Computed values

When Mg3PbTeSSe2 (Cm, monoclinic) is calculated with r2SCAN, the heat of formation is -1.13 eV per atom.

When AlInCu2Se2S2 (P1, triclinic) is calculated with PBEsol, the average volume per atom is 20.9 Å3/atom.

When AgAu5Si (P4/mmm, tetragonal) is calculated with HSE06, the calculated energy band gap is 0.00 eV.

We ran rev-vdW-DF2 on zirconium monotelluride (I41md, tetragonal) and found that its lowest optical phonon frequency at Γ (imaginary shown as negative) is 105.8 cm-1.

When Co4AgTi (F-43m, cubic) is calculated with LDA, the D(E) averaged from about 0.2 eV below to about 0.2 eV above EF is 1.511 states/eV per atom, the degree of spin polarisation around EF is -64.43 % and the largest on-site spin moment is 1.195 μB.

We ran GW (G0W0 from r2SCAN) on AlSiP (P3m1, trigonal) (-4.5% axial strain in the [0001] direction) and found that its calculated minimum direct energy gap is 2.218 eV.

When ScInAu2Se3S (P1, triclinic) is calculated with LDA (remark: doubtful), the harmonic mean of the directional hole effective masses is 0.818 mₑ.

We ran r2SCAN on InGa2Sb2 (P-3m1, trigonal) and found that its calculated energy band gap is 0.00 eV.

We ran PET-MAD-S 1.6 (machine-learned potential) on Ta2CSi (Pmc21, orthorhombic) and found that its average volume per atom is 14.3 Å3/atom.

When SmAs2O4Br (P4/mmm, tetragonal) is calculated with PBEsol, the heat of formation is -1.66 eV per atom.

When ordered Hf0.5Zr1.5Ag (P4mm, tetragonal) is calculated with PBEsol, the heat of formation is -0.13 eV per atom.

We ran LDA+SOC on NbS2 (C2/m) and found that its D(E) averaged from about 0.4 eV below to about 0.4 eV above EF is 0.533 states/eV per atom.

When MgBaOS (P63mc, hexagonal) is calculated with PBEsol, the average volume per atom is 22.0 Å3/atom.

When ordered MgTe0.25Se0.75 (Pm-3m, cubic) ((111) in-plane biaxial strain of +2%, no out-of-plane cell relaxation) is calculated with HSE06, the average nearest-neighbor distance ⟨dNN⟩ is 2.836 Å, the shortest bond length from Mg to its first coordination sphere is 2.836 Å and the first-shell Mg bond distance (max.) is 2.836 Å.

When HfNbSi2C4 (P3m1) (-2.25% biaxial strain in the (0001) plane) is calculated with mBEEF, the average volume per atom is 12.1 Å3/atom.

When PtScP (P-6m2, hexagonal) is calculated with HSE06, the C13 is 74.72 GPa, the C33 is 163.0 GPa, the C44 is 50.98 GPa, the Voigt-Reuss-Hill Poisson ratio ν_VRH is 0.365, the speed of sound (longitudinal, polycrystalline) is 4.830 km s⁻¹ and the transverse acoustic velocity vT in polycrystalline form is 2.228 km s⁻¹.

We ran HSE06 on PbSn3Ca2Te6 (C2, monoclinic) (remark: doubtful) and found that its electron effective mass m* is 0.14 mₑ.

We ran r2SCAN on SnMgBr6 (R-3, rhombohedral) (-1.5% isotropic strain within the (0001) plane) and found that its average volume per atom is 28.3 Å3/atom.

We ran HSE06 on ordered Hg0.5Zn0.5Se (P3m1, trigonal) and found that its lowest optical phonon frequency at Γ (imaginary shown as negative) is 21.71 cm-1.

When Pd3Sc2Mg (P4/mmm, tetragonal) (+2.4% axial strain in the [110] direction) is calculated with HSE06, the average volume per atom is 17.5 Å3/atom.

When YNbSi (P4/nmm) is calculated with OFR2 (remark: doubtful: it includes the strain energy of another functional's geometry), the heat of formation is -0.66 eV per atom.

We ran r2SCAN on InAuMg2 (Fm-3m, cubic) and found that its D(E) averaged from about 0.2 eV below to about 0.2 eV above EF is 0.303 states/eV per atom, its directionally averaged bare plasma frequency is 8.599 eV and its directionally averaged resistivity–mean free path product is 9.158 10⁻¹⁶ Ω m².

We ran DD-RSH-CAM on Cd3MgSTe3 (Pm, monoclinic) and found that its calculated energy band gap is 1.65 eV.

We ran r2SCAN on InTa3 (P4/mmm, tetragonal) and found that its a is 3.431 Å, its unit-cell edge length c is 6.357 Å, its density is 14.59 g/cc and its average nearest-neighbor distance ⟨dNN⟩ is 2.868 Å.

When NaGaGeSe4 (I-4) is calculated with B3LYP, the average volume per atom is 30.0 Å3/atom.

When Y2ZnNiB2N2 (P-4m2) is calculated with r2SCAN, the phonon-limited basal-plane resistivity at room temperature is 17.42 uOhm cm, the 300 K lattice-scattering resistivity along c is 38.03 uOhm cm, the EPC constant λ is 0.474 and the electron MFP at room temperature is 6.191 nm.

We ran PBEsol on SnAg2Mg (P4/mmm, tetragonal) (remark: doubtful) and found that its Fermi velocity averaged over the Fermi surface is 10.19 10⁵ m/s.

When MoV6 (R-3, rhombohedral) (-3% isotropic strain within the (0001) plane) is calculated with r2SCAN, the a is 10.86 Å, the unit-cell edge length c is 2.760 Å, the density is 7.102 g/cc, the average nearest-neighbor distance ⟨dNN⟩ is 2.488 Å, the shortest bond length from V to its first coordination sphere is 2.477 Å and the first-shell V bond distance (max.) is 3.023 Å.

When CuC2NH2Br (P-1, triclinic) is calculated with HSE06+D3(BJ), the average volume per atom is 13.4 Å3/atom. Measurements on CuC2NH2Br (P-1) find a volume of 13.89 Å³/atom (120 K, diffraction).

When Cd3PbSeS3 (Cm, monoclinic) is calculated with PBEsol, the εs is 11.5.

When CuPtZr4 (I422, tetragonal) is calculated with r2SCAN, the heat of formation is -0.49 eV per atom.

When LuNaO2 (P63/mmc, hexagonal) (pressurized to 2 GPa) is calculated with N12, the calculated energy band gap is 4.04 eV.